WAlN2 [P3m1]
functional: PET-OMat-S (machine-learned potential)
shear modulus (Hill average): 87.92 GPa
Young's modulus (Hill average): 234.5 GPa
elastic constant C11: 333.6 GPa
elastic constant C12: 184.9 GPa
elastic constant C13: 149.6 GPa
elastic constant C33: 495.6 GPa

AlAs, uniaxial strain ε = +3% along [001]
functional: PBEsol
shear modulus (Hill average): 39.15 GPa
Young's modulus (Hill average): 98.76 GPa
energy relative to the unstrained cell: 4.746 meV/atom
uniaxial stress, positive in tension: 2.305 GPa
Poisson's ratio (Hill average): 0.261
experiment: unstrained AlAs (F-43m): shear modulus 44 GPa, Young's modulus 116 GPa, Poisson's ratio 0.27

TaRuSb [F-43m]
functional: PET-OMAD-S (machine-learned potential)
shear modulus (Hill average): 58.10 GPa
Young's modulus (Hill average): 158.3 GPa
elastic constant C11: 267.2 GPa
elastic constant C12: 154.2 GPa
elastic constant C44: 59.20 GPa
Poisson's ratio (Hill average): 0.362

beta-cristobalite SiO2 [I-42d, tetragonal]
functional: PET-OMAD-S (machine-learned potential)
shear modulus (Hill average): 29.38 GPa
Young's modulus (Hill average): 61.09 GPa
energy relative to the P3121 structure: -3.20 meV/atom
Poisson's ratio (Hill average): 0.040
longitudinal speed of sound in a polycrystal: 5.301 km/s
transverse speed of sound in a polycrystal: 3.670 km/s
experiment: SiO2 (amorphous): Poisson's ratio 0.17; SiO2 (amorphous, fused quartz): Young's modulus 73 GPa, transverse speed of sound 3764 m/s; SiO2 (amorphous, fused silica): shear modulus 31.2 GPa (listed as c44 of the isotropic solid); SiO2 (quartz, P3121): longitudinal speed of sound 5.74 km/s (single crystal, natural)

ordered In0.5Al0.5N [R-3m, rhombohedral], -1% isotropic strain within the (0001) plane
functional: PBEsol
shear modulus (Hill average): 144.6 GPa
Young's modulus (Hill average): 358.5 GPa
elastic constant C11: 444.4 GPa
elastic constant C12: 141.4 GPa
elastic constant C13: 100.3 GPa

AgAl5 [P2/m, monoclinic]
functional: EAM (force field)
shear modulus (Hill average): 27.10 GPa
Young's modulus (Hill average): 73.95 GPa
Poisson's ratio (Hill average): 0.364
longitudinal speed of sound in a polycrystal: 5.608 km/s
transverse speed of sound in a polycrystal: 2.591 km/s
elastic Debye temperature: 340.4 K

xenotime-type LaPO4
functional: PBEsol
shear modulus (Hill average): 37.71 GPa
Young's modulus (Hill average): 102.8 GPa
elastic constant C11: 215.1 GPa
elastic constant C12: 29.01 GPa
elastic constant C13: 91.83 GPa
experiment: LaPO4 (P21/c): Young's modulus 133 GPa (polycrystal); LaPO4 (monazite, P21/c): shear modulus 52 GPa

AuCu3-type LaTl3
functional: PET-OMAD-S (machine-learned potential)
shear modulus (Hill average): 18.95 GPa
Young's modulus (Hill average): 50.19 GPa
elastic constant C11: 66.74 GPa
elastic constant C12: 37.97 GPa
elastic constant C44: 22.80 GPa
Poisson's ratio (Hill average): 0.324

Li3Sb [Fm-3m, cubic], uniaxial strain ε = +0.8% along [110]
functional: PBEsol
shear modulus (Hill average): 27.24 GPa
Young's modulus (Hill average): 64.12 GPa
energy relative to the unstrained cell: 0.236 meV/atom
Poisson's ratio (Hill average): 0.177
longitudinal speed of sound in a polycrystal: 4.488 km/s

rutile GeO2, +1.5% isotropic strain within the (100) plane
functional: PBEsol
shear modulus (Hill average): 129.8 GPa
Young's modulus (Hill average): 324.1 GPa
energy relative to the unstrained cell: 5.011 meV/atom
mean in-plane stress, positive in tension: 5.769 GPa
Poisson's ratio (Hill average): 0.249
experiment: unstrained GeO2 (rutile structure, P42/mnm): shear modulus 150.8 GPa (298 K, isotropic average); unstrained GeO2 (tetragonal, P42/mnm): Young's modulus 378 GPa (isotropic average), Poisson's ratio 0.26 (isotropic average)

hexagonal CdTe
functional: LDA
shear modulus (Hill average): 14.79 GPa
Young's modulus (Hill average): 39.99 GPa
energy relative to the zinc blende structure: 4.49 meV/atom
Poisson's ratio (Hill average): 0.352
longitudinal speed of sound in a polycrystal: 3.302 km/s
experiment: CdTe (F-43m): shear modulus 14.2 GPa, Young's modulus 35.9 GPa (ceramic, 298 K, hot pressed), Poisson's ratio 0.4; CdTe (zincblende, F-43m): longitudinal speed of sound 3.4 km/s (300 K)

zinc-blende CdS [F-43m, cubic]
functional: PBEsol
shear modulus (Hill average): 17.33 GPa
Young's modulus (Hill average): 47.56 GPa
elastic constant C11: 74.44 GPa
elastic constant C12: 55.64 GPa
elastic constant C44: 26.09 GPa
Poisson's ratio (Hill average): 0.372
experiment: CdS (P63mc): shear modulus 15 GPa, Young's modulus 45 GPa; CdS (hexagonal, P63mc): Poisson's ratio 0.38 (293 K, polycrystal average from single-crystal data)

rutile MgF2 [P42/mnm]
functional: PBEsol
shear modulus (Hill average): 51.97 GPa
Young's modulus (Hill average): 133.2 GPa
elastic constant C11: 137.3 GPa
elastic constant C12: 91.66 GPa
elastic constant C13: 64.42 GPa
experiment: shear modulus 54.7 GPa (298 K, ultrasonic pulse superposition), Young's modulus 142 GPa (polycrystal, 293 K, hot pressed), C11 137 GPa (tetragonal, single crystal, 298 K), C12 87 GPa (tetragonal, single crystal, 298 K), C13 64.17 GPa (single crystal, 300 K)

ordered Ta0.5Nb0.5P [Pc, monoclinic]
functional: PBEsol
shear modulus (Hill average): 123.1 GPa
Young's modulus (Hill average): 309.3 GPa
highest zone-centre vibration of the computed cell: 416.4 cm⁻¹
energy of mixing from NbP and TaP in the I41md structure: -1.320 meV/atom
Poisson's ratio (Hill average): 0.257
longitudinal speed of sound in a polycrystal: 6.465 km/s

Pd
functional: PBEsol
shear modulus (Hill average): 51.29 GPa
Young's modulus (Hill average): 142.0 GPa
elastic constant C11: 243.3 GPa
elastic constant C12: 186.1 GPa
elastic constant C44: 75.82 GPa
Poisson's ratio (Hill average): 0.385
experiment: shear modulus 43 GPa (polycrystal, 298 K, coarse-grained, ultrasonic), Young's modulus 121 GPa (isotropic mean value), C11 227.1 GPa (fcc, 298 K), C12 176.1 GPa (fcc), C44 71.2 GPa (0 K, adiabatic), Poisson's ratio 0.39 (296 K, annealed)

defect chalcopyrite HgGa2Te4 [I-4, tetragonal]
functional: PET-OMAD-S (machine-learned potential)
shear modulus (Hill average): 17.21 GPa
Young's modulus (Hill average): 43.07 GPa
elastic constant C11: 41.02 GPa
elastic constant C12: 18.30 GPa
elastic constant C13: 23.97 GPa
elastic constant C33: 48.10 GPa

BGaP2 [P-4m2]
functional: PBEsol
shear modulus (Hill average): 83.85 GPa
Young's modulus (Hill average): 203.4 GPa
elastic constant C11: 235.6 GPa
elastic constant C12: 35.16 GPa
elastic constant C13: 73.40 GPa

rock-salt CsF [Fm-3m], at 3 GPa
functional: PET-OMAD-S (machine-learned potential)
shear modulus (Hill average): 12.52 GPa
Young's modulus (Hill average): 33.98 GPa
elastic constant C11: 78.88 GPa
elastic constant C12: 20.12 GPa
elastic constant C44: 6.47 GPa
Poisson's ratio (Hill average): 0.357
experiment: CsF (Fm-3m) at ambient pressure: C11 50.8 GPa (300 K); CsF (NaCl structure, Fm-3m) at ambient pressure: shear modulus 9.61 GPa (polycrystal, 298 K, Voigt-Reuss-Hill average of single-crystal constants, from single-crystal elastic constants), Young's modulus 25.41 GPa (polycrystal, 298 K, Voigt-Reuss-Hill average of single-crystal constants, from single-crystal elastic constants), C12 13.8 GPa, Poisson's ratio 0.323 (polycrystal, 298 K, Voigt-Reuss-Hill average of single-crystal constants, from single-crystal elastic constants); CsF (rocksalt, Fm-3m) at ambient pressure: C44 8 GPa (298 K, room-temperature data)

InN, uniaxial strain ε = +1% along [0001]
functional: PBEsol
shear modulus (Hill average): 54.01 GPa
Young's modulus (Hill average): 142.6 GPa
elastic constant C11: 211.4 GPa
elastic constant C12: 103.5 GPa
elastic constant C13: 83.87 GPa
elastic constant C33: 225.2 GPa
experiment: InN (P63mc): C11 225 GPa (film, grazing-incidence inelastic x-ray scattering), C13 108 GPa (film, grazing-incidence inelastic x-ray scattering), C33 265 GPa (film, grazing-incidence inelastic x-ray scattering); unstrained InN (P63mc): C12 104 GPa (298 K)

L10 PdAu [P4/mmm, tetragonal]
functional: PBEsol
shear modulus (Hill average): 52.04 GPa
Young's modulus (Hill average): 143.2 GPa
highest zone-centre vibration of the computed cell: 196.3 cm⁻¹
energy of mixing from Pd and Au in the Fm-3m structure: -77.24 meV/atom
Poisson's ratio (Hill average): 0.376
longitudinal speed of sound in a polycrystal: 4.044 km/s

tetragonal CsO2 [I4/mmm, tetragonal]
functional: PET-OMAD-S (machine-learned potential)
shear modulus (Hill average): 6.29 GPa
Young's modulus (Hill average): 17.40 GPa
elastic constant C11: 32.32 GPa
elastic constant C12: 27.85 GPa
elastic constant C13: 8.58 GPa
elastic constant C33: 70.67 GPa

B2 ScAg [Pm-3m]
functional: PBEsol
remark: doubtful
shear modulus (Hill average): 36.31 GPa
Young's modulus (Hill average): 96.22 GPa
Poisson's ratio (Hill average): 0.325
longitudinal speed of sound in a polycrystal: 4.624 km/s
transverse speed of sound in a polycrystal: 2.355 km/s
elastic Debye temperature: 292.5 K

VGeSi [I4mm]
functional: PET-OMAD-S (machine-learned potential)
shear modulus (Hill average): 114.8 GPa
Young's modulus (Hill average): 277.3 GPa
elastic constant C11: 239.8 GPa
elastic constant C12: 143.4 GPa
elastic constant C13: 81.41 GPa
elastic constant C33: 332.3 GPa

Cu3TaS4 [I-42m, tetragonal]
functional: r2SCAN
shear modulus (Hill average): 23.02 GPa
Young's modulus (Hill average): 63.36 GPa
elastic constant C11: 108.4 GPa
elastic constant C12: 73.74 GPa
elastic constant C13: 73.64 GPa